Simulation summary

Mg$_2$HfSbO$_6$ [R3, #146] was studied in DFT-r2SCAN (remark: doubtful: the average over energy may be far from the value at the Fermi level itself, and can even change the other way), where its density of states within about 0.2 eV of the Fermi energy equals 0.427 states/eV per atom. Within DFT-PBEsol, NaRuBiSbO$_6$ [R3, #146] ((0001) in-plane biaxial strain of +1.2%) is found to have a density of states within about 0.2 eV of the Fermi energy of 0.446 states/eV per atom, a spin polarization P close to the Fermi level of -96.64 %, a maximum local spin moment of 0.794 Bohr magnetons, an E$_{strain}$ of 2.572 meV/atom and a mean in-plane normal stress in the tension-positive convention of 2.693 GPa. SnFe$_3$ [Pm$\bar{3}$m, #221] was studied in PBEsol+SOC, where its density of states within about 0.2 eV of the Fermi energy equals 0.922 states/eV per atom, its maximum local spin moment equals 2.199 Bohr magnetons and its maximum on-site orbital magnetic moment (absolute value) equals 0.072 Bohr magnetons. Experimentally, SnFe3 (P63/mmc) has an ordered moment of 2.27 μB (single crystal, for Fe, 2 K, SQUID saturation magnetisation per Fe). CaAgZnSi$_2$ [I$\bar{4}$m2, #119] was studied in SCAN, where its density of states within about 0.2 eV of the Fermi energy equals 0.189 states/eV per atom. Within DFT-HSE06, CoNi$_4$ [I4/mmm, #139] is found to have a density of states within about 0.2 eV of the Fermi energy of 0.451 states/eV per atom, a spin polarization P close to the Fermi level of -59.66 % and a maximum local spin moment of 2.141 Bohr magnetons. TaRh5 [Cmmm] (-0.5% biaxial strain in the (010) plane) was studied in DFT-r2SCAN, where its density of states within about 0.2 eV of the Fermi energy equals 0.747 states/eV per atom, its E$_{strain}$ equals 0.987 meV/atom and its mean in-plane normal stress in the tension-positive convention equals -2.235 GPa. IrHgS4 [P2/m] was studied in v2-sregTM, where its density of states within about 0.2 eV of the Fermi energy equals 0.461 states/eV per atom. Within DFT-PBEsol, B2 uranium arsenide is found to have a density of states within about 0.2 eV of the Fermi energy of 2.371 states/eV per atom, an avg. Fermi velocity v$_F$ of 1.381 10⁵ m/s, a spin polarization P close to the Fermi level of 81.23 %, a G$_{VRH}$ of 32.22 GPa, a VRH-averaged elastic modulus E of 88.22 GPa and a c$_{11}$ of 181.6 GPa. Within DFT-r2SCAN, MnPtCo$_3$Ni$_3$ [Amm2, #38] ((010) in-plane biaxial strain of +1.5%) is found to have a density of states within about 0.2 eV of the Fermi energy of 0.705 states/eV per atom, a spin polarization P close to the Fermi level of -56.65 % and a maximum local spin moment of 3.551 Bohr magnetons. CrB-type scandium monosilicide (+3% biaxial strain parallel to (100), zero out-of-plane strain) was studied in DFT-r2SCAN, where its density of states within about 0.2 eV of the Fermi energy equals 0.530 states/eV per atom, its avg. Fermi velocity v$_F$ equals 4.335 10⁵ m/s, its E$_{strain}$ equals 24.91 meV/atom and its mean in-plane normal stress in the tension-positive convention equals 6.871 GPa. RuMo3 [P21/m] (at 12 GPa) was studied in DFT (LDA), where its density of states within about 0.2 eV of the Fermi energy equals 0.945 states/eV per atom. Within HISS, LuRuZn$_4$ [F$\bar{4}$3m, #216] is found to have a density of states within about 0.2 eV of the Fermi energy of 0.294 states/eV per atom.